First-principles data

[vdW-DF-cx] hexagonal close-packed Re: lattice constant a = 2.756 angstrom, c-axis length = 4.446 angstrom [measured: a = 2.76, c = 4.46 Å (hcp, 298 K)]
[PBE+U] YbFe2O4 (R-3m): total magnetic moment per atom = 0.1 μ_B/atom
[revPBE+D3] PtHg (P4/mmm): average volume per atom = 17 Å³/atom [measured: volume 16.88 Å³/atom (diffraction)]
[vdW-DF-cx] Fe3Al (Fm-3m): second-order elastic constant C33 = 236 GPa, second-order elastic constant C44 = 154 GPa, second-order elastic constant C66 = 154 GPa [measured: C44 138 GPa (sound velocities)]
[r2SCAN] ZrGeO4 (I4_1/a): second-order elastic constant C44 = 76.9 GPa, second-order elastic constant C66 = 106 GPa
[r2SCAN-L] CrCl2 (Pnnm) (remark: in its own antiferromagnetic order): total magnetic moment per atom = 0.0 μ_B/atom
[r2SCANh] xenotime-type LuPO4: computed E_g (direct) = 7.87 eV [measured: band gap 8.27 eV (approximate value)]
[optB88-vdW] AlB2-type MgB2: K_0 = 148 GPa [measured: bulk modulus 151 GPa (X-ray powder diffraction in diamond anvil cell)]
[HSE06+D3] antifluorite Li2S: lattice constant a = 5.527 angstrom [measured: a = 5.71 Å (fluorite, X-ray diffraction)]
[vdW-DF-cx] Rh2O3 (R-3c): computed band-gap energy = 0.6 eV [measured: band gap 1.4 eV (I)]
[r2SCAN0] baryte (BaSO4): high-frequency dielectric constant ε_∞ = 2.59
[vdW-DF-cx] D022 VNi3 (I4/mmm): ΔE_f = -0.3 eV atom⁻¹
[r2SCAN-L] HgCl2 (Pnma): average volume per atom = 28 Å³/atom [measured: volume 27.37 Å³/atom (diffraction)]
[r2SCAN0] ZrSe3 (P2_1/m): high-frequency dielectric constant ε_∞ = 7.27
[HSE06] full-Heusler Mn2VGa: average volume per atom = 15 Å³/atom [measured: volume 14.15 Å³/atom (diffraction)]
[vdW-DF3-opt2] η-AuSn4 (Ccce): ΔE_f = -0.1 eV atom⁻¹ [measured: AuSn4 (η, Aea2): formation enthalpy -38.7 kJ/mol (273 K)]